Computed values

## In4AlP3As2 [R3m], (11-20) surface, 8.3 Å film
PBEsol results
nearest-neighbor distance averaged over all atoms: 2.492 Å
distance between the top and bottom atomic planes of the slab: 7.142 Å
shortest interatomic distance d_min: 2.325 Å

## SiTi [Cmmm], under +1.2% of biaxial strain in the (100) plane
WC results
mean density of states in a window of roughly ±0.4 eV centred on E_F: 0.607 states/eV per atom

## ZrSnS4 [P2/m], sheet, 1 layer
rSCAN results
E_vac − E_CBM: 6.33 eV

## AsGa6P3Sb2(1 0 0) surface [C2], 18.4 Å film
HSE06@PBE results
calculated band gap: 1.31 eV

## CaZn5 [P6/mmm]
revPBE results
remark: doubtful: it includes the strain energy of another functional's geometry
formation energy from the elements: -0.18 eV atom⁻¹
experimental value: formation enthalpy -138.1 kJ/mol (ξ)

## In(0001) surface [P63/mmc], 8.1 Å film
WC results
mean density of states in a window of roughly ±0.2 eV centred on E_F: 0.512 states/eV per atom

## CdMgO4Zn2 [P1], neutral Zn_i, 32-atom cell, from the pure elements
PET-OMat-S (machine-learned potential) results
formation enthalpy: 2.65 eV

## Mg3O4Zn [P4/mmm], neutral H_i, under +1.6% of biaxial strain in the (001) plane, 32-atom cell, from the pure elements
MACE-MPA-0+D3(BJ) (machine-learned potential) results
formation enthalpy: 2.16 eV

## Mo3S4Se2 [P1]
GFN1-xTB (tight binding) results
remark: doubtful: it relaxed to a cell whose proportions differ from the given one's by over 8%
effective mass of electrons: 1.01 mₑ

## CNNbZr [R3m], neutral Zr_Nb, 28-atom cell
r2SCAN results
average displacement of first-nearest-neighbor atoms away from the defect site: 0.024 Å
max. displacement of host atoms: 0.038 Å

## HgS4Zn3 [Pm], neutral V_S (site 3 of 4), under +2% of biaxial strain in the (010) plane ({11-20} on the underlying hexagonal axes), 32-atom cell
PBEsol results
average displacement of first-nearest-neighbor atoms away from the defect site: 0.061 Å
max. displacement of host atoms: 0.656 Å

## AlInN3Y [P3m1], Ti_Al, 1 in 9
PBE results
ΔE_sub: -0.61 eV

## Bi3Pt4Sb5 [R3]
r2SCAN results
formation energy from the elements: -0.42 eV atom⁻¹

## RbBr [Pm-3m], (110) surface, 22.4 Å film
LDA results
surface energy per unit area: 0.24 J/m2

## Au9HgSn2(1 0 0) surface [C2], 13.1 Å film
r2SCAN results
surface energy per unit area: 0.51 J/m2

## AlGa3O8Rb4 [P-4m2]
PBE results
effective mass of electrons: 0.35 mₑ

## AgNbO3 [R-3c]
r2SCAN results
mean atomic volume: 13.5 Å³ per atom
experimental value: AgNbO3 (Pbcm): volume 12.15 Å³/atom (292 K, diffraction)

## Mg3SSe3Zn [P4/mmm]
PBEsol results
calculated band gap: 0.00 eV

## Al2As4Ga3InP2 [Pm]
PBEsol results
mass density: 4.501 g/cm3
nearest-neighbor distance averaged over all atoms: 2.411 Å
unit-cell edge length a: 6.945 Å
length of lattice vector b: 4.008 Å
length of lattice vector c: 9.804 Å
conventional unit cell angle β: 90.11 °

## IrSSb [Pmn21]
LDA results
hole effective mass (harmonic mean over directions): 0.471 mₑ
Hill shear modulus: 83.89 GPa
aggregate Young's modulus Y (VRH): 213.9 GPa
Poisson's ratio (Voigt–Reuss–Hill average): 0.275
polycrystalline longitudinal elastic wave velocity v_l: 5.149 km s⁻¹

## Cs2SnBr2I4 [Imm2], (110) surface, 6.9 Å film
MACE-MPA-0 (machine-learned potential) results
surface energy per unit area: 0.04 J/m2

## CaGaGeH(11-20) surface [P3m1], 8.3 Å film
optB86b-vdW results
calculated band gap: 0.63 eV

## AlAs6Ga5 [R3], neutral Al_As (site 3 of 4), 48-atom cell
r2SCAN results
remark: doubtful: the moment doesn't fit the electron count, so bands are partly filled on this k-mesh
net magnetic moment of the simulation cell (spin only): 1.499 μB
maximum atom-resolved spin moment: 0.130 μB

## CsGaS2-mC16 [C2/c]
PET-OMat-S (machine-learned potential) results
formation energy from the elements: -1.07 eV atom⁻¹

## F2Pb(0 0 1) surface [P212121], 4.0 Å film
HSEsol results
calculated band gap: 6.16 eV
experimental value: bulk F2Pb (phase not stated): band gap 5.8 eV (300 K)

## AlLa2O6Sc [R-3]
vdW-DF-C09 results
effective mass of electrons: 2.03 mₑ

## GaIn3O6 [R3], neutral F_i, 40-atom cell
PBEsol results
net magnetic moment of the simulation cell (spin only): 1 μB
maximum atom-resolved spin moment: 0.136 μB

## Ge2N2O [Cm], neutral V_N, 30-atom cell, from the pure elements
PBEsol results
remark: doubtful: it includes the strain energy of another functional's geometry
formation enthalpy: 2.78 eV

## NaCl-type LaS(0 0 1) surface, 14.5 Å film
PBE results
remark: doubtful: it includes the strain energy of another functional's geometry
surface energy per unit area: 0.52 J/m2

## TiSi5C6 [P3m1], neutral Si-on-C antisite (site 4 of 6), 48-atom cell
PBEsol results
average displacement of first-nearest-neighbor atoms away from the defect site: 0.239 Å
max. displacement of host atoms: 0.290 Å

## CaO4Sr(1 0 0) surface [I422], 12.1 Å film
PBE0@PBE results
E_vac − E_CBM: 0.70 eV

## Ge3Si [P-4m2]
Tersoff (force field) results
mean atomic volume: 21.9 Å³ per atom